Computed values

Compound & Space group & System & Method & Remark & Highest optical phonon frequency at Γ [cm^-1] & measured \\
\hline
ordered Zr$_{0.5}$Ti$_{0.5}$O$_2$ & Cmmm, No. 65 & strained +3% in shear between [100] and [010] & PBEsol & without LO-TO splitting & 783 & unstrained Zr0.5Ti0.5O2 (alloy, Pbcn): highest zone-centre phonon 799 cm⁻¹ (Raman spectroscopy) \\
B2 AlCo & Pm$\bar{3}$m, No. 221 & biaxial ε$_∥$ = +0.5%, (110) plane & PET-MAD-S 1.6 (machine-learned potential) & without LO-TO splitting & 354 & - \\
TiAl & P-6m2 & +2% biaxial strain in the (0001) plane, other dimensions held & PET-OMat-S (machine-learned potential) & without LO-TO splitting & 339 & - \\
Ag$_2$NiSn & Fm$\bar{3}$m, No. 225 & - & PBE & without LO-TO splitting & 149 & - \\
ordered In$_{0.5}$Ga$_{0.5}$Se & R3m, No. 160 & -2.4% (0001) biaxial strain, out-of-plane dimension fixed & LDA & without LO-TO splitting & 282 & - \\
zinc-blende GaSb & F-43m & +3% biaxial strain in the (001) plane, other dimensions held & PBE & without LO-TO splitting & 202 & unstrained GaSb (zinc blende, F-43m): highest zone-centre phonon 225.6 cm⁻¹ (Raman scattering) \\
Ag$_2$As$_3$CsIn$_2$ & P$\bar{4}$m2, No. 115 & biaxial ε$_∥$ = -0.75%, (001) plane & PBEsol & without LO-TO splitting & 189 & - \\
Au$_2$TlY & Fm$\bar{3}$m, No. 225 & at 0.5 GPa & PBEsol & without LO-TO splitting & 134 & - \\
AsBa$_2$BiZn & Ima2, No. 46 & - & MACE-MPA-0 (machine-learned potential) & without LO-TO splitting & 156 & - \\
ordered Mg$_{0.5}$Zn$_{0.5}$O & P4/mmm, No. 123 & biaxial ε$_∥$ = +3%, (001) plane & vdW-DF-cx & without LO-TO splitting & 525 & - \\
PTa & I4$_1$md, No. 109 & - & r²SCAN & without LO-TO splitting & 411 & highest zone-centre phonon 410.9 cm⁻¹ (non-centrosymmetric body-centred tetragonal (NbAs type), single crystal, 300 K, polarized micro-Raman) \\
zinc-blende AlAs & F-43m & +0.75% uniaxial strain along [111] & PBEsol & without LO-TO splitting & 352 & unstrained AlAs (zinc blende, F-43m): highest zone-centre phonon 363 cm⁻¹ (Raman) \\